Q: What does r2SCAN+U give for Sr9FeO10 (C2/m)?
A: The net magnetization is 0.00 Bohr magnetons per atom.

Task: estimate the PBE result for cesium hexafluoroniobate(V) (Fm-3m, #225).
Answer: theoretical minimum vertical gap between the valence and conduction bands 5.65 eV

Task: estimate the PBE result for LaScNi4B4 (C2).
Answer: D_calc 6.23 g cm⁻³, energy above the lowest-energy combination of other phases 83 meV atom⁻¹, E_coh 5.71 eV atom⁻¹ and D(EF) 0.55 per eV per atom

Q: What does r2SCAN give for Zr3Mn2 (I4/mmm)?
A: The maximum local moment m_max is 3.69 μB, the saturation magnetic polarisation Js is 0.00 T, the absolute spin polarisation at the Fermi level is 0.0 % and the energy by which FM order is favored over the best competing order is -27 meV per magnetic atom.

Task: estimate the r2SCAN result for CaHg2 (P6/mmm, #191).
Answer: formation energy from the elements -0.53 eV atom⁻¹
As measured, CaHg2 (phase not stated) has a formation enthalpy of -169 kJ/mol (298 K, Knudsen effusion mass spectrometry).

Task: estimate the r2SCAN+rVV10 result for BiSb3Te6 (R3m, #160).
Answer: formation energy from the elements -0.17 eV atom⁻¹

Q: What does PBE give for Mn3FeF10 (P-1, #2)?
A: The maximum local moment m_max is 3.84 μB, the saturation magnetic polarisation Js is 0.55 T and the energy by which FM order is favored over the best competing order is -98 meV per magnetic atom.

Task: estimate the r2SCAN result for RaThO3 (Pnma, #62).
Answer: net magnetization 0.00 Bohr magnetons per atom

Task: estimate the PBE result for chalcopyrite zinc tin diphosphide.
Answer: atomic volume 23.2 Å³/atom

Task: estimate the r2SCAN result for Co7Ga6Ge2 (R-3m, #166).
Answer: maximum local moment m_max 0.83 μB, saturation magnetic polarisation Js 0.25 T, absolute spin polarisation at the Fermi level 51 % and energy by which FM order is favored over the best competing order 27 meV per magnetic atom

Task: estimate the r2SCAN+rVV10 result for RbTaSe3 (C2/m, #12) (spin polarization neglected).
Answer: formation energy from the elements -1.07 eV atom⁻¹

Q: What does r2SCAN give for Hf2Co17 (R-3m, #166)?
A: The atomic volume is 11.9 Å³/atom.

Q: What does HSE06 give for beryllium telluride (R3m, #160)?
A: The theoretical energy band gap is 2.92 eV.
As measured, BeTe (F-43m) has a band gap of 2.8 eV (indirect).

Task: estimate the derived from a Pourbaix diagram (r2SCAN+rVV10, with tabulated energies of ions and oxides) result for MnSnO4 (P2/c, #13).
Answer: maximum Pourbaix decomposition energy per Mn atom at pH 0 from 1.23 to 1.8 V 0.95 eV

Task: estimate the r2SCAN+U+rVV10 result for dirubidium tetrachlorochromate (Cmce, #64).
Answer: atomic volume 28.6 Å³/atom
In the lab, Rb2CrCl4 (I4/mmm) shows a volume of 29.78 Å³/atom (diffraction).

Q: What does r2SCAN+rVV10 give for arsenopyrite-type RuSbTe (P21/c)?
A: The atomic volume is 22.1 Å³/atom.

Q: What does HSE06 give for lutetium oxide hydroxide (P2_1/m, #11)?
A: The net magnetization is 0.00 Bohr magnetons per atom.

Task: estimate the r2SCAN result for Cs5Rb2Ni2F11 (I4mm, #107).
Answer: maximum local moment m_max 1.69 μB, saturation magnetic polarisation Js 0.00 T and energy by which FM order is favored over the best competing order -75 meV per magnetic atom

Q: What does r2SCAN+U give for KLiNi2O4 (Cmcm, #63)?
A: The theoretical minimum vertical gap between the valence and conduction bands is 0.82 eV.

Q: What does r2SCAN+rVV10 give for Lu2MgSe4 (I-4m2)?
A: The atomic volume is 24.3 Å³/atom.

Task: estimate the r2SCAN result for Ti2SiO6 (P-1, #2).
Answer: atomic volume 10.8 Å³/atom

Q: What does PBE give for NaMnF4 (R-3)?
A: The maximum local moment m_max is 3.12 μB, the saturation magnetic polarisation Js is 0.53 T and the energy by which FM order is favored over the best competing order is 3 meV per magnetic atom.
Experiment gives NaMnF4 (P21/c) an ordered moment of 3.5 μB (for Mn, 4 K, neutron powder diffraction).

Q: What does r2SCAN give for tetragonal dibarium magnesium disilicate?
A: The net magnetization is 0.00 Bohr magnetons per atom.

Task: estimate the r2SCAN result for CeRhPt (Imma, #74).
Answer: theoretical energy band gap 0.00 eV

Q: What does HSE06 give for lead metastannate (R-3, #148)?
A: The theoretical energy band gap is 4.31 eV.
In experiments on PbSnO3 (Fd-3m), the band gap is 2.8 eV (powder, UV-vis diffuse reflectance).

Task: estimate the r2SCAN+U result for RbVTcO5 (C2/c, #15).
Answer: net magnetization 0.00 Bohr magnetons per atom

Task: estimate the PBE result for La2Ir3Si2 (Amm2, #38).
Answer: D_calc 10.65 g cm⁻³, E_coh 6.60 eV atom⁻¹ and D(EF) 0.61 per eV per atom

Q: What does r2SCAN+rVV10 give for BeH2P2O5 (I213)?
A: The D_calc is 1.01 g cm⁻³, the energy above the lowest-energy combination of other phases is 65 meV atom⁻¹ and the E_coh is 4.89 eV atom⁻¹.

Task: estimate the PBE result for SrTiTeO6 (P312, #149).
Answer: formation energy from the elements -2.23 eV atom⁻¹

Q: What does r2SCAN give for Mn2VO6 (P4_2/mnm, #136)?
A: The D_calc is 5.06 g cm⁻³, the energy above the lowest-energy combination of other phases is 5 meV atom⁻¹ and the E_coh is 5.36 eV atom⁻¹.

Q: What does r2SCAN give for GdRh2Zn (Fm-3m, #225)?
A: The atomic volume is 16.7 Å³/atom.

Q: What does PBE give for Rb2Pb2S3 (C2/m, #12)?
A: The net magnetization is 0.00 Bohr magnetons per atom.